RhNiPd4 (No. 38); PBEsol; volume: 13.9 Å³/atom
Ba2Mg4PdPt (No. 6); r2SCAN; volume: 27.1 Å³/atom
Ta2GaCl6 (No. 12); rev-vdW-DF2; volume: 23.1 Å³/atom
Cr2Au5Si (No. 55); r2SCAN (remark: not the ground state); volume: 16.7 Å³/atom
In3BN2P2 (No. 156), 1.5 GPa; r2SCAN; volume: 16.8 Å³/atom
C14H4S12 (No. 2), 4 GPa; r2SCAN+D3(BJ) (remark: doubtful: the cell isn't fully relaxed); volume: 12.8 Å³/atom; vs observed: C14H4S12 (P-1) at ambient pressure: volume = 15.67 Å³/atom (292 K, diffraction)
L12 TiCo3 (Pm-3m), +0.75% uniaxial strain along [111]; PET-OMat-S (machine-learned potential); volume: 11.5 Å³/atom; vs observed: unstrained TiCo3 (Pm-3m): volume = 11.80 Å³/atom (diffraction)
Ti2V2C3 (R3m), at 12 GPa; WC; volume: 10.0 Å³/atom
Y8ON (No. 5), under biaxial strain of -1.5% in the (010) plane; r2SCAN; volume: 29.1 Å³/atom
Sc2Pd2Pb (P4/mbm), -3% biaxial strain in the (110) plane; HSE06; volume: 18.9 Å³/atom
tetragonal CHN; rVV10; volume: 12.4 Å³/atom
SrPdTl (No. 189); PET-OMat-S (machine-learned potential); volume: 26.3 Å³/atom